Calculated properties

formula; space group; system; method; remark; result; lab value
YBiSn2O7; Imma, orthorhombic; -; the Wannier-Mott model (on r²SCAN's masses and permittivity); -; "Wannier-Mott exciton binding energy 0.214 eV; exciton radius in the hydrogenic Wannier-Mott model 7.2 angstrom"; -
CaTbRuH6; F-43m, cubic; -; HSE06; -; "D_calc 5.62 g cm⁻³; energy above the convex hull of competing phases 47 meV per atom"; -
BaSn(BO3)2; R-3; -; HSE06; -; largest eigenvalue of the κ_l tensor at 300 K (HSE06 + BTE) 5.53 W m⁻¹ K⁻¹; -
Sc2TeS2; Immm, orthorhombic; -; Boltzmann equation in r²SCAN+rVV10; -; "wave-like tunneling fraction of the lattice thermal conductivity at 300 K from r2SCAN with van der Waals corrections 2.34 %; ratio of largest to smallest principal lattice thermal conductivity at 300 K from the phonon Boltzmann equation at the r²SCAN level 1.72; worst-direction phonon thermal conductivity k_ph at 300 K (Boltzmann transport, r2SCAN) 4.66 W m⁻¹ K⁻¹; r2SCAN+vdW average phonon linewidth-to-frequency ratio at 300 K 3.3 %; mean κ_lat at T = 300 K obtained by solving the phonon Boltzmann equation with r2SCAN force constants 6.68 W m⁻¹ K⁻¹"; -
Ga2Ge2Se5; Pna21; -; HSE06; -; calculated lowest direct bandgap 2.40 eV; -
(331) half-Heusler MgPtSb surface; F-43m, cubic; -; r2SCAN; -; surface formation energy 0.99 J/m2; -
CaYAlO4; I4mm; -; r2SCAN; -; bulk modulus K 180 GPa; -
Cd5TeS4; I-4m2, tetragonal; -; HSE06; -; "calculated lowest direct bandgap 1.38 eV; D_calc 4.98 g cm⁻³; energy above the convex hull of competing phases 25 meV per atom"; CdS0.8Te0.2 (alloy, wurtzite, P63mc): optical gap 2.0 eV (film, direct allowed transition, optical transmission)
Rh2MnPb; Fm-3m, cubic; -; phonons alone in PBEsol, with the spins held in order, at 300 K; -; "electronic mean free path ℓ (300 K, phonon scattering only) 13.2 nm; intrinsic (phonon-limited) resistivity ρ at 300 K 15.73 μΩ-cm"; -
HfS3; P21/m; -; HSE06+D3; -; net spin moment 0.00 μB per atom; -
MgZnO2; P3m1; -; HSE06; -; calculated lowest direct bandgap 3.54 eV; MgZnO2 (alloy, P63mc): band gap 4.5 eV (film)
Ti5Ru3; P4/mmm, tetragonal; -; r2SCAN; -; bulk modulus K 189 GPa; -
InAl2As3; Cc, monoclinic; -; r²SCAN+rVV10; -; bulk modulus K 71 GPa; -
Mg3HgS4; P-43m, cubic; -; r²SCAN+rVV10; -; formation enthalpy -1.28 eV/atom; -
Bi4SnTe7; P-3m1, trigonal; temperature: 600, bands: hse06, doping: 20; Boltzmann transport in two models of scattering (r²SCAN's bands fitted to HSE06's, with spin-orbit coupling); -; two-signed Seebeck coefficient S (T = 600 K) -37 μV/K; -
orthorhombic InVO4; -; -; HSE06; without LO-TO splitting; highest optical phonon frequency at Γ 978 cm-1; highest zone-centre phonon 918 cm⁻¹ (Raman)